Task: estimate the PBEsol+D3(BJ) result for C12H12Br4CuN2 (P-1) (+1.6% biaxial strain in the (100) plane) (remark: doubtful: a missing or small moment may come from starting with too little spin, or none).
Answer: density of states within about 0.4 eV of the Fermi level 0.093 states/eV per atom

Task: estimate the r²SCAN+D3(BJ) result for Se8VW3 (Pmm2, orthorhombic) (-1% equibiaxial strain in (010)).
Answer: volume 20.0 Å³/atom

Q: What does SOGGA give for Co2Ru3Sc6 (Immm, orthorhombic)?
A: The density of states within about 0.4 eV of the Fermi level is 0.710 states/eV per atom.

Q: What does vdW-DF2 give for MgCd2Zn2O5 (I-4m2)?
A: The mean electron effective mass is 0.15 m_e.

Q: What does mBEEF give for BrCl3Fr3K (Amm2, orthorhombic)?
A: The median energy of the optical transitions is 11.16 eV.

Q: What does PET-OMat-S (machine-learned potential) give for Al5Fe6Ge (Cmmm, orthorhombic)?
A: The volume is 11.9 Å³/atom.

Q: What does GGA-PBEsol give for Fe2CoCuB4 (Imm2)?
A: The volume is 7.9 Å³/atom.

Task: estimate the r²SCAN result for VRuCoGa (P4mm).
Answer: bulk modulus 212 GPa

Task: estimate the BEEF-vdW result for CS14 (R-3m, rhombohedral).
Answer: calculated smallest direct gap 2.760 eV

Q: What does OFR2 give for Ge3Ir7Si (P-6m2, hexagonal) (fixed Pt7Ge3Si cell)?
A: The density of states within about 0.4 eV of the Fermi level is 0.751 states/eV per atom.

As measured, unstrained Ag (Fm-3m) has a volume of 17.05 Å³/atom (293 K, diffraction).
Q: What does PBEsol+D3(BJ) give for 3C-metallic silver (-0.75% equibiaxial strain in (111)) (remark: doubtful: the k-mesh, or the interpolation on it, may be too coarse)?
A: The volume is 15.8 Å³/atom.

Task: estimate the MACE-MPA-0 (machine-learned potential) result for InSnBi (Pnma) (+1% biaxial strain in the (010) plane).
Answer: volume 30.4 Å³/atom